First-principles data

Within PET-OMat-S (machine-learned potential), CaNi<sub>2</sub>Si<sub>2</sub> [I4/mmm, no. 139] is found to have a cell volume per atom of 15 Å3/atom. Within BLYP, Cd4SnSiO8 [F-43m] is found to have a cell volume per atom of 14 Å3/atom. Within PBE, Fe5Ni [Cmmm] is found to have a cell volume per atom of 12 Å3/atom. Within SevenNet-0 (machine-learned potential), TiSiGe [P2/c, no. 13] is found to have a cell volume per atom of 15 Å3/atom. Within MACE-MPA-0 (machine-learned potential), Ti<sub>2</sub>TaRuO<sub>8</sub> [Immm, no. 71] is found to have a cell volume per atom of 11 Å3/atom. Within MACE-MPA-0 (machine-learned potential), ZrWN2 [P-6] is found to have a cell volume per atom of 12 Å3/atom. ScAlO<sub>3</sub> [C2/m, no. 12] was studied in SevenNet-l3i5+D3(BJ) (machine-learned potential), where its cell volume per atom equals 11 Å3/atom. Experiment gives ScAlO3 (Pnma) a volume of 9.30 Å³/atom (293 K, diffraction). Within PBEsol, CoMnCTe [Pmn21] is found to have a cell volume per atom of 14 Å3/atom. Within LDA, ordered Sn<sub>0.25</sub>Si<sub>0.25</sub>Ge<sub>0.5</sub> [Cm, no. 8] is found to have a cell volume per atom of 24 Å3/atom. Within PET-OMAD-S (machine-learned potential), GeSi3C3Sn [P3m1] is found to have a cell volume per atom of 14 Å3/atom. Mo2Pt2SSe4Te3 [Pm] was studied in rev-vdW-DF2, where its cell volume per atom equals 23 Å3/atom. Within PBE, ordered Zn<sub>0.75</sub>Cd<sub>0.25</sub>S [P-43m, no. 215] is found to have a cell volume per atom of 21 Å3/atom. SiGe9 [Cm] was studied in GFN1-xTB (tight binding), where its cell volume per atom equals 24 Å3/atom. ordered Ge<sub>0.5</sub>Si<sub>0.5</sub>O<sub>2</sub> [C222<sub>1</sub>, no. 20] was studied in PBEsol, where its cell volume per atom equals 15 Å3/atom. Within PW91, Al4PAs3 [Amm2] is found to have a cell volume per atom of 23 Å3/atom. Within r2SCAN, Hf2TiVO8 [Cm] is found to have a cell volume per atom of 13 Å3/atom.